Simulation summary

DFT (r2SCAN) run on Y6CrIn2N3 (space group C2/m) finished: enthalpy of formation = -1.04 eV/atom
DFT (PBEsol) run on tetragonal Ta2Pd (space group P4/nmm, no. 129), P = 2 GPa finished: DOS near EF (about ±0.2 eV) = 0.796 states/eV per atom
DFT (r2SCAN) run on tetragonal copper indium diselenide (CuInSe2) (space group I-42m, no. 121) finished: a-axis lattice constant = 5.809 Å, unit cell dimension c = 12.62 Å, crystal density = 5.245 g/cm³, average nearest-neighbor distance = 2.357 Å, mean separation ⟨d⟩ between indium and its 4 closest neighbors = 2.635 Å [experiment: CuInSe2 (chalcopyrite, I-42d): density 5.77 g/cm³]
LMBJ run on tetragonal SbAlO2S (space group P4mm, no. 99) finished: computed band-gap energy = 2.08 eV
r2SCAN+D3(BJ)-ATM run on TiO2(B) (space group C2/m), +2.25% shear strain between [001] and [010] finished: average ε∞ = 5.535, zero-frequency electronic refractive index (directional average) = 2.353 [experiment: unstrained TiO2 (P42/mnm): electronic permittivity 6.34 (average over crystal directions); unstrained TiO2 (anatase, I41/amd): refractive index 2.56 (single crystal, at 589 nm, natural mineral)]
DFT (r2SCAN) run on monoclinic MgMn3SeTe3 (space group C2, no. 5) finished: V/N = 30.2 A^3/atom
DFT (PBEsol) run on monoclinic Ta6C5 (space group C2/m, no. 12), (001)-plane biaxial strain: +1% finished: DOS near EF (about ±0.4 eV) = 0.317 states/eV per atom, energy relative to the unstrained structure = 3.912 meV per atom, mean in-plane normal stress in the tension-positive convention = 5.191 GPa
hybrid DFT (HSE06) run on tetragonal Hf2NbSb (space group P4/mmm, no. 123) (remark: without LO-TO splitting) finished: highest phonon wavenumber at q = 0 (without LO–TO splitting) = 207 cm⁻¹
optB88-vdW run on rhombohedral Cd2Hg2ZnSe5 (space group R3m, no. 160) finished: enthalpy of formation = -0.42 eV/atom
DFT (r2SCAN) run on tetragonal ZnNi4AlP (space group P4/mmm, no. 123) finished: computed band-gap energy = 0.00 eV
DFT (r2SCAN) run on rhombohedral ScAuTe2 (space group R-3m, no. 166) finished: lowest q = 0 optical phonon frequency ν_opt (minus sign if imaginary) = 46.00 cm⁻¹
hybrid DFT (HSE06) run on A15 Cr3Pt (space group Pm-3n), at 1.5 GPa (remark: doubtful: the run may have ended in a false, metastable or unconverged electronic or spin state) finished: lowest q = 0 optical phonon frequency ν_opt (minus sign if imaginary) = -391.9 cm⁻¹
DFT (PBEsol) run on α-boron (space group R-3m, no. 166), -1.5% [11-20] uniaxial strain (remark: without LO-TO splitting) finished: highest phonon wavenumber at q = 0 (without LO–TO splitting) = 1190 cm⁻¹
DFT (r2SCAN) run on Zn6SeSTe4 (space group I222), -1.6% biaxial strain in the (010) plane finished: V/N = 23.1 A^3/atom
hybrid DFT (HSE06) run on tetragonal KAgO (space group P4/nmm, no. 129) finished: lowest q = 0 optical phonon frequency ν_opt (minus sign if imaginary) = -107.9 cm⁻¹
hybrid DFT (HSE06) run on hexagonal Zr3CoNi2Al3 (space group P-62m, no. 189) finished: V/N = 15.7 A^3/atom
HSE06+D3(BJ) run on monoclinic CuCl3 (space group C2/m, no. 12), -2.4% [001] uniaxial strain finished: net magnetization = 0.00 μB per atom
DFT (r2SCAN) run on monoclinic Ac4N2Se2O (space group Cm, no. 8) finished: average ε∞ = 5.360, zero-frequency electronic refractive index (directional average) = 2.315
rVV10 run on rhombohedral magnesium telluride (MgTe) (space group R-3m, no. 166), -2% [11-20] uniaxial strain (remark: without LO-TO splitting) finished: highest phonon wavenumber at q = 0 (without LO–TO splitting) = 249 cm⁻¹
r2SCAN+D4 run on monoclinic Sr5AsP7 (space group Cm, no. 8) (remark: doubtful: it includes the strain energy of another functional's geometry) finished: enthalpy of formation = -1.05 eV/atom
MACE-MPA-0 (machine-learned potential) run on monoclinic BaSrTiSeS3 (space group P2_1, no. 4) finished: elastic Debye temperature θD = 206.3 K
OFR2 run on monoclinic BiIn2SbTe6 (space group Cm, no. 8), shear strain of +4.5% between the [100] and [010] directions (remark: doubtful: the k-mesh, or the interpolation on it, may be too coarse) finished: DOS near EF (about ±0.2 eV) = 0.091 states/eV per atom
PET-OMAD-S (machine-learned potential) run on rhombohedral TiTa4 (space group R-3m, no. 166), (0001)-plane biaxial strain: -1.2% finished: lowest q = 0 optical phonon frequency ν_opt (minus sign if imaginary) = 83.65 cm⁻¹
DFT (LDA) run on tetragonal BeCdGe2P4 (space group I-4, no. 82) finished: effective mass of electrons = 0.26 m0
DFT (r2SCAN) run on hexagonal W2Ru3Ir3 (space group P-6m2, no. 187) finished: enthalpy of formation = -0.29 eV/atom
TM run on ScSi2NbO8 (space group I-4m2) finished: computed band-gap energy = 2.95 eV
HISS run on ZnHfO3 (space group R3c) finished: computed Eg^dir = 6.374 eV
DFT (PBEsol) run on Sn2GeSi9 (space group P3m1), -1.2% uniaxial strain along [0001] finished: V/N = 22.1 A^3/atom
r2SCAN+D3(BJ) run on monoclinic Ga2Te2BrI (space group Cm, no. 8) (remark: without LO-TO splitting) finished: highest phonon wavenumber at q = 0 (without LO–TO splitting) = 288 cm⁻¹
revTPSS run on monoclinic TiAlRu2 (space group C2/m, no. 12) finished: computed band-gap energy = 0.00 eV
HSE12s run on tetragonal Zr2Cd3 (space group P4/nmm, no. 129), at the lattice parameters of Zr2Au3 finished: computed band-gap energy = 0.00 eV
DFT (LDA) run on Mn2FeNi (space group Pmm2), at 2 GPa finished: V/N = 9.8 A^3/atom